Simulation summary

Formula  Space group  Case  observed  Method  Remark  Average volume per atom [Å3/atom]
zinc telluride  P6_3/mmc  starting from the P63/mmc structure  ZnTe (F-43m): volume 28.22 Å³/atom (diffraction)  LDA  -  27.2
anti-K2NiF4-type K4OBr2  -  +1% [110] uniaxial strain  unstrained K4OBr2 (I4/mmm): volume 31.25 Å³/atom (diffraction)  PET-MAD-S 1.6 (machine-learned potential)  -  31.6
Te2 Zr3  I4/mmm  (001)-plane biaxial strain: -3%  -  r2SCAN+D3(BJ)  -  24.4
TaMo2Se2Te4  P3m1  -  -  vdW-DF-cx  -  24.7
Mn1 Nb5  P4/mmm  +2% [100] uniaxial strain  -  PBEsol  -  16.3
Al5 Cu1 Ir1 Ti1  P3m1  -  -  TM  -  15.2
B1 In3 P4  Imm2  (001)-plane biaxial strain: +2.4%  -  PET-MAD-S 1.6 (machine-learned potential)  -  23.0
C3 Ta1 Ti3  Cmcm  -  -  PET-MAD-S 1.6 (machine-learned potential)  -  11.6
Bi1 Ga1 Hf2 Pt2  Fdd2  -  -  PBEsol  -  20.6
Ag3 Zr1  Pm-3m  -  -  LDA  -  17.8
Ag3 Au3 In2  C2  (001)-plane biaxial strain: +2%  -  PBEsol  -  18.0
Mg2 N1 Y6  Fm-3m  (001)-plane biaxial strain: -0.8%  -  r2SCAN+SOC  -  26.6
Mo2 Ru3  P3m1  +0.75% [0001] uniaxial strain  -  PET-OMAD-S (machine-learned potential)  -  14.2
Ba3BiAs4  Immm  +2.25% uniaxial strain along [001]  -  SevenNet-l3i5 (machine-learned potential)  -  34.4
Sn1 Tm1 Zn1  P6_3/mmc  -  -  MACE-MPA-0 (machine-learned potential)  -  22.2
Ti2CSb  P63/mmc  -  -  r2SCAN  -  14.9
Al2 O6 Pt1 Sr1  R-3  -  -  MACE-MPA-0 (machine-learned potential)  -  13.3
krypton  P6_3/mmc  -  -  r2SCAN+D3(BJ)  doubtful: two programs disagree under rVV10  46.3
cubic perovskite STO  -  -  volume 11.91 Å³/atom (diffraction)  PET-OMAD-S+D3(BJ) (machine-learned potential)  -  11.5
Au1 Mg1 Zr1  P4/nmm  -  -  PET-OMat-S (machine-learned potential)  -  20.6
Cd1 S4 Sn3  Pm-3m  -  -  r2SCAN  -  23.3
Pb4 S1 Se1 Te2  Imm2  -  -  GFN1-xTB (tight binding)  -  27.9
Pb2FeH6  Fm-3m  -  -  HSE06  -  10.9
TiOsFeAl  F-43m  +3.6% biaxial strain in the (001) plane  -  LDA  -  13.2
L11 PtCu  R-3m  -1.6% biaxial strain in the (10-10) plane  -  OFR2  -  13.2
Hf4 N4 Nb1  I4/m  pressurized to 10 GPa  -  PET-OMAD-S (machine-learned potential)  -  11.8
Al3 La2 Pd4 Si1  P-4m2  (100)-plane biaxial strain: +1.6%  -  PBEsol  -  19.2
Cu3 K2 P2 Rb1  R-3m  -  -  PBEsol  -  22.9
RbTl3I4  Cmmm  -  -  SevenNet-0 (machine-learned potential)  -  46.9
Bi1 Ga1 Se2 Te1  P3m1  (0001)-plane biaxial strain: +0.8%  -  rev-vdW-DF2  -  27.4
Au1 C1 Cl1 Se1  Cmcm  (010)-plane biaxial strain: -1.5%  -  SevenNet-0+D3(BJ) (machine-learned potential)  doubtful: it relaxed to a cell whose proportions differ from the given one's by over 8%  31.0
Ti3Ta3C4  P3m1  -  -  HSE06  -  12.7